Calculated properties

Sc2FeGe2 (space group Immm) was studied in HSE06, where its density of states within about 0.4 eV of the Fermi level equals 0.396 states/eV per atom, its spin polarisation near the Fermi level equals 22.81 % and its largest spin moment on one atom equals 2.784 μB.
Substitutional Ru on the Rh site in skutterudite RhAs3 (1 in 8) was studied in r²SCAN, where its lattice constant a equals 8.498 Å, its mean distance from the doped site to its 6 nearest neighbours equals 2.435 Å and its change in volume per atom equals -0.069 %.
A neutral As-on-Ga antisite (site 3 of 7) in Ga7AlAs8 (space group Cm) (48-atom cell, from the pure elements) was studied in PET-OMat-S (machine-learned potential), where its defect formation energy equals 1.9 eV.
a BaLiP(11-20) slab (space group P6_3/mmc) (6.7 Å film) was studied in vdW-DF3-opt2, where its electron affinity equals 3.1 eV.
Within HSE12, a monoclinic HfO2(110) slab (7.2 Å film) is found to have a calculated smallest direct gap of 5.839 eV. When bulk HfO2 (monoclinic, P21/c) is measured, the smallest direct gap is 5.61 eV (powder, 300 K, diffuse reflectance).
Within r²SCAN+D3(BJ), a substitutional Si dopant in alpha-As (1 in 54) (remark: doubtful) is found to have a substitution energy of 0.0 eV.
Ni substituting for Au in LaAuAgGe2 (space group I-4m2) (20% Ni) was studied in vdW-DF-cx, where its density of states within about 0.4 eV of the Fermi level equals 0.317 states/eV per atom.
Within PBEsol, Ta substituting for Mo in MoPd6Al (space group P4/mmm) (1 in 4) is found to have a density of states within about 0.4 eV of the Fermi level of 0.591 states/eV per atom, a spin polarisation near the Fermi level of 16.36 %, a net spin moment of the cell of 2.238 μB and a largest spin moment on one atom of 0.676 μB.